HSE06@PBE predicts that a 2D sheet of boron nitride [Fmm2] (5 layers) has a calculated lowest direct bandgap of 5.816 eV. Experiment gives BN (hexagonal (layered), P63/mmc) a smallest direct gap of 6.42 eV (film, 300 K, photocurrent excitation spectroscopy). r2SCAN gives Zr5ScGaTe2 [Amm2] a mean bond length at the Zr site for 11-fold coordination of 3.162 Å. PBEsol gives PdTeSe [P3m1] an a of 3.907 Å, a lattice parameter c of 4.865 Å, a density ρ of 8.079 g cm⁻³, an average nearest-neighbor distance of 2.604 Å and a minimum interatomic distance of 2.572 Å. PBEsol predicts that cubic tin dioxide [Pa-3] has a vL (polycrystal) of 6.866 km/s, a S-wave velocity of the polycrystalline material of 3.756 km/s and a θD from the mean sound velocity of 557.8 K. As measured, SnO2 (P42/mnm) has a Debye temperature of 570 K. As measured, SnO2 (cassiterite, P42/mnm) has a transverse speed of sound of 3.4 km/s (mean value for mineral). As measured, SnO2 (rutile, P42/mnm) has a longitudinal speed of sound of 7.02 km/s. HSE06 gives Hf(Nb) (site 3 of 3) in TaNb5N6 [Pmm2] (10% Hf) (remark: doubtful) a net μ_spin per cell of 0.000 μB and a maximum atom-resolved spin moment of 0.000 μB. PBEsol gives MgSi2 [R-3m] an a of 3.717 Å and a lattice parameter c of 14.27 Å. optB88-vdW predicts that the ordered Hf0.5Ti0.5Si (010) surface [P2_1/m] (3.7 Å film) has a near-Fermi-level density of states (DOS, window half-width ≈ 0.2 eV) of 0.719 states/eV per atom. HSE06 gives a sheet of SnGeS2Se2 [Pm] (3 layers) a calculated band gap of 0.6 eV. PBE gives the CaF2-type cobalt disilicide (111) surface (9.3 Å film) an average nearest-neighbor distance of 2.307 Å, a separation of the film's two opposite outermost atomic planes of 7.667 Å and a minimum interatomic distance of 2.292 Å. PBE gives a sheet of HfSTe (remark: doubtful) a workfunction of 4.7 eV. PET-MAD-S 1.6 (machine-learned potential) predicts that V(Mg)^0 in MgAg2 [C2/m] (36-atom cell, Ag-rich) has an E_f of 0.9 eV. PET-OMAD-S (machine-learned potential) gives InBAl8As6Sb4 [Pm] a Hill-averaged shear modulus GH of 30.21 GPa, a Hill Young's modulus EH of 77.51 GPa, a largest normal-mode wavenumber at the simulation cell's Brillouin-zone center of 573.3 cm-1 and an energy relative to the composition-weighted average of BAl4As3Sb2 and InAl4As3Sb2 in their R3m forms of -17.01 meV atom⁻¹. LDA gives a slab model of the (110) surface of silver thiogallate (about 8 Å thick (on the ordered crystal's own axes), with Te for the outermost S) a conduction band minimum below the vacuum level of 4.2 eV. r2SCAN+rVV10 predicts that the (010) surface of AgGaSeTe [Cm] (4.0 Å film) (remark: doubtful: it includes the strain energy of another functional's geometry) has a surface energy γ of 0.4 J/m². PBEsol gives the Zn3SSe2 (11-20) surface [P3m1] (6.0 Å film) a conduction band minimum below the vacuum level of 3.8 eV. PW91 gives the Tl2CdGeTe4 (100) surface [I-42m] (8.3 Å film) a conduction band minimum below the vacuum level of 4.2 eV.